Zr3CN2 in P-3m1, -0.75% biaxial strain in the (11-20) plane by rev-vdW-DF2 => N(E) within ~0.2 eV of E_F 0.302 states/eV per atom
SnWO5 in Cc by GGA-PBEsol (remark: doubtful) => m_e* 1.45 m₀
yttrium metaborate (YB3O6) in Ibam, orthorhombic by HSE06@PBE => theoretical E_gap 7.03 eV
rock-salt TiN in Fm-3m, at 9 GPa by DFT-LDA => theoretical E_gap 0.00 eV [measured: TiN (rock-salt (B1), Fm-3m) at ambient pressure: band gap 0 eV (a metal, no gap)]
lanthanum niobate (LaNbO4) in Cmmm, orthorhombic by HSE06@PBE => theoretical E_gap 3.90 eV [measured: LaNbO4 (C2/c): optical gap 4.35 eV (from a fit that allows for excitons, at an unstated temperature, by diffuse reflectance, on a powder)]
cadmium fluoride (CdF2), two-dimensional crystal by GGA-PBEsol => E_vac − E_VBM 8.82 eV
FeB-type TiSi in Pnma, +0.75% biaxial strain in the (001) plane by r²SCAN => maximum distance from Si to its first-shell neighbors 2.761 angstrom, strain perpendicular to the (001) plane -0.369 %
IGZO (InGaZnO4) in R3m, rhombohedral, -2% uniaxial strain along [11-20] by GGA-PBEsol => E_strain 2.431 meV/atom, uniaxial normal stress (compression negative) -3.262 GPa
B2GaN3 in Fmm2, orthorhombic by r2SCAN+rVV10 => m_h* (harmonic average over directions) 1.094 m₀
CsMnO2 in Cmce, orthorhombic by PBE+U => unit cell dimension a 6.111 angstrom, unit cell dimension b 13.09 angstrom, unit cell dimension c 8.394 angstrom
AgAl3 in C2/m, monoclinic, -0.8% biaxial strain in the (001) plane by GGA-PBEsol => unit cell dimension a 18.37 angstrom, unit cell dimension b 2.898 angstrom, unit cell dimension c 4.881 angstrom, ρ 4.855 g/cm³, average nearest-neighbor distance 2.755 angstrom, shortest Al–neighbor distance in the first coordination shell 2.746 angstrom
Heusler Co2MnTi by r²SCAN (remark: doubtful) => cell volume per atom 12.5 Å³/atom
antifluorite Li2S in Fm-3m, +1.2% biaxial strain in the (110) plane by SevenNet-l3i5 (machine-learned potential) => cell volume per atom 15.9 Å³/atom [measured: unstrained Li2S (Fm-3m): volume 15.62 Å³/atom (diffraction)]
CdPd in P-6m2, hexagonal by CHGNet 0.3.0 (machine-learned potential) => second-order elastic constant C44 15.76 GPa, ν_VRH 0.432, longitudinal sound speed in the polycrystalline material 3.531 km/s, speed of sound (shear waves, polycrystal) 1.225 km/s, Debye temperature from elastic constants 158.4 K
Ga2NP in P-6m2, hexagonal, on the lattice of Al2NP by optB88-vdW (remark: doubtful) => N(E) within ~0.2 eV of E_F 0.083 states/eV per atom
Cd4CuGaO6 in P2/m, monoclinic, at 6 GPa by WC => theoretical E_gap 0.00 eV
K6NbO16Ta in C2, monoclinic by SevenNet-l3i5 (machine-learned potential) => lowest Γ-point phonon frequency excluding acoustic modes (imaginary reported as negative) 41.75 cm^-1
C2HfSi in P6_3mc, hexagonal by r²SCAN (remark: doubtful) => unit cell dimension c 11.11 angstrom
cinnabar mercury telluride, +1% biaxial strain in the (0001) plane by r²SCAN (remark: doubtful) => average high-frequency dielectric constant 11.59, orientationally averaged refractive index in the long-wavelength limit 3.404 [measured: unstrained HgTe (F-43m): refractive index 3.7; unstrained HgTe (phase not stated): electronic permittivity 15.2 (77 K, reflectance)]
lead bromide (PbBr2) in Cmce, orthorhombic, +1% biaxial strain in the (001) plane by rev-vdW-DF2 => unit cell dimension a 4.505 angstrom, unit cell dimension b 7.617 angstrom, unit cell dimension c 12.85 angstrom, ρ 5.529 g/cm³, average nearest-neighbor distance 3.057 angstrom, shortest Pb–neighbor distance in the first coordination shell 3.057 angstrom [measured: unstrained PbBr2 (Pnma): density 6.676 g/cm³ (273 K)]
Pt3GeSe4, sheet by HSEsol (remark: doubtful) => E_vac − E_VBM 6.17 eV
LaLuMgS4 in I4mm, tetragonal by GGA-PBEsol => ρ 5.155 g/cm³, average nearest-neighbor distance 2.482 angstrom, unit cell dimension a 4.607 angstrom, unit cell dimension c 14.16 angstrom, avg. NN distance at the S site (2 neighbors) 2.462 angstrom
Al2O6ScY in P4/mmm, tetragonal by r²SCAN => theoretical E_gap 2.21 eV
Au3CuSn4 in P2/m, monoclinic, -2.4% biaxial strain in the (010) plane by LAK => N(E) within ~0.2 eV of E_F 0.305 states/eV per atom
indium monosulfide (InS), two-dimensional crystal, +2.4% uniaxial strain along a shortest lattice vector by HSE => conduction band minimum below the vacuum level 4.16 eV
Mo4S5Se3 in P3m1, -1% biaxial strain in the (0001) plane by GFN1-xTB (tight binding) (remark: doubtful: it relaxed to a cell whose proportions differ from the given one's by over 8%) => theoretical E_gap 0.51 eV
rock-salt lithium chloride in Fm-3m, cubic by GGA-PBE => longitudinal sound speed in the polycrystalline material 5.369 km/s, speed of sound (shear waves, polycrystal) 3.156 km/s, Debye temperature from elastic constants 404.9 K [measured: longitudinal speed of sound 5.26 km/s (NaCl structure, polycrystal, derived from elastic constants and density, VRH average), transverse speed of sound 3.108 km/s (rock salt, 300 K, Hill average of single-crystal constants, ultrasonic pulse), Debye temperature 429 K (from elastic constants, ultrasonic elastic constants at low temperature)]
Hg3Zn3OTe5 in P3m1 by r²SCAN => cell volume per atom 29.1 Å³/atom
orthorhombic silicon disulfide by PBE+D3(BJ) => unit cell dimension a 5.391 angstrom, unit cell dimension b 9.546 angstrom, unit cell dimension c 5.520 angstrom, ρ 2.156 g/cm³, average nearest-neighbor distance 2.140 angstrom, minimum distance from Si to any other atom 2.140 angstrom [measured: a = 5.564 Å (structure determination, on the paper's own axes), density 2.04 g/cm³ (orthorhombic)]
S2SeTeV2 in P3m1, trigonal by DFT-LDA => magnetic moment 0.00 μB per atom
B20 nickel monosilicide, -3% uniaxial strain along [111] by MACE-MPA-0 (machine-learned potential) => cell volume per atom 11.1 Å³/atom [measured: unstrained NiSi (Pnma): volume 12.15 Å³/atom (diffraction)]
rock-salt strontium selenide by r²SCAN => theoretical E_gap 2.65 eV [measured: band gap 3.81 eV (NaCl type, single crystal, 2 K, indirect, X conduction band to Gamma valence band)]